Formula & Symmetry & Case & Functional & Remark & Theoretical VBM–CBM gap [eV] & measured \\
\hline
Ba₃La₂Bi₃ & P4̄m2 & with the lattice vectors of Ba₃Ca₂Bi₃ & DFT (PBEsol) & - & 0.00 & - \\
cubic SrRuO₃ & - & at 5 gigapascals & hybrid DFT (HSE06) & - & 0.00 & SrRuO3 (Pnma) at ambient pressure: band gap = 0 eV (a metal, no gap) \\
Fe₅Co₃PtNi & Amm2 & biaxially strained by +1% in the (001) plane & DFT (PBEsol) & - & 0.00 & - \\
SnGe₃S₄ & Pm & - & optB88-vdW & - & 0.15 & Ge0.75Sn0.25S (Pnma): band gap = 1.4 eV (nanostructure, diffuse reflectance) \\
half-Heusler TiPtGe & - & [001] axis strained uniaxially by +1.6% & r²SCANh & - & 1.58 & - \\
B2NAs & Cmm2 & - & HSE06@PBE & - & 0.95 & - \\
InGa₃SeS₃ & P3m1 & +1.6% biaxial (0001) strain at constant perpendicular cell length & HSE06@PBE & - & 1.59 & - \\
perovskite KZnF3 & Pm-3m & -2.25% uniaxial strain along [001] & HSE06@PBE & - & 6.28 & - \\
CoCu₃Al₈ & C2 & biaxially strained by +1.5% in the (001) plane & DFT (r2SCAN) & - & 0.00 & - \\
YSc₂Ga₃N₆ & Cm & - & DFT (r2SCAN) & - & 1.86 & - \\
W₃MoTe₈ & P6̄m2 & uniaxially strained by +2.4% along [112̄0], zero transverse strain & HSE06@PBE & - & 1.12 & - \\
Zr₂CoCu & Pm & [001] axis strained uniaxially by +0.75% & DFT (LDA) & - & 0.00 & - \\
zincblende CdS & - & - & DFT (LDA) & - & 0.94 & band gap = 2.4 eV (zincblende, 300 K, direct) \\
In₃GaN₄ & P4̄3m & - & mBJ & - & 1.03 & - \\
TiSiN₂O & Cc & uniaxially strained by +1% along [001], zero transverse strain & HSEsol & - & 3.72 & - \\
Cd₂HgZnS₄ & P3m1 & biaxially strained by -0.8% in the (0001) plane & PBE+D3(BJ) & - & 0.62 & - \\
GeCl₂ & P3̄m1 & - & HSEsol & - & 3.18 & - \\
W₄S₇Te & Cm & [100] axis strained uniaxially by +1.6% & GW (G0W0@PBE) & - & 1.28 & - \\
WN₂ & P6₃/mmc & [0001] axis strained uniaxially by +1.2% & DFT (PBE) & - & 1.11 & - \\
Sn₃N₄ & I4̄3d & - & DFT (PBE) & - & 0.45 & Sn3N4 (Fd-3m): band gap = 1.6 eV (powder, soft X-ray absorption and emission spectroscopy) \\
Sn2Ge2SSe2Te & Pm & at 1.5 GPa & HSE06@PBE & doubtful: the step to a band edge, which was taken from another method's bands, may not hold here & 0.55 & - \\
WMoSSe₃ & P3m1 & - & GW (G0W0@LDA) & doubtful & 1.20 & - \\
CuBiS2 & Pnma & - & hybrid DFT (HSE06) & - & 1.30 & band gap = 1.65 eV (approximate value) \\
Co₄NiGe₁₀ & I4/mmm & with the lattice vectors of Co₄NiSi₁₀ & DFT (r2SCAN) & - & 0.00 & - \\